First-principles data

| Compound | Space group | Case | Method | Remark | Atomic volume [A^3/atom] | experiment |
|---|---|---|---|---|---|---|
| Nb3Ta | P4/mmm | - | PET-OMat-S (machine-learned potential) | - | 18 | - |
| rock-salt YAs | Fm-3m | - | MACE-MPA-0 (machine-learned potential) | - | 25 | volume = 24.21 Å³/atom (diffraction) |
| cubic BAs | F-43m | - | GFN1-xTB (tight binding) | - | 13 | volume = 13.63 Å³/atom (diffraction) |
| SnCuNi | P3m1 | - | GGA-PBEsol | - | 15 | - |
| alpha-Sn | Fd-3m | +0.75% biaxial strain in the (110) plane | r²SCAN | - | 36 | unstrained Sn (Fd-3m): volume = 34.19 Å³/atom (diffraction) |
| tetragonal calcium dicarbide | - | - | SevenNet-l3i5 (machine-learned potential) | - | 16 | CaC2 (P-1): volume = 16.32 Å³/atom (diffraction) |
| face-centered cubic gold | - | - | vdW-DF2 | - | 20 | volume = 16.96 Å³/atom (diffraction) |
| cooperite (platinous sulfide) | - | ε_[001] = -2.25%, uniaxial | GFN1-xTB (tight binding) | doubtful: it relaxed to a cell whose proportions differ from the given one's by over 8% | 19 | unstrained PtS (P42/mmc): volume = 18.36 Å³/atom (diffraction) |
| CsBr2F | P4/mmm | biaxial ε_∥ = +1%, (001) plane | GGA-PBEsol | - | 33 | - |
| fluorite cadmium difluoride | Fm-3m | - | PBE+D3(BJ) | - | 14 | volume = 13.03 Å³/atom (diffraction) |
| 2H-stannic sulfide | P-3m1 | biaxial ε_∥ = +1%, (0001) plane | PBE+D3(BJ) | - | 23 | - |
| Ti2AlC MAX phase | P63/mmc | -1.5% biaxial strain in the (0001) plane | GGA-PBE | - | 14 | - |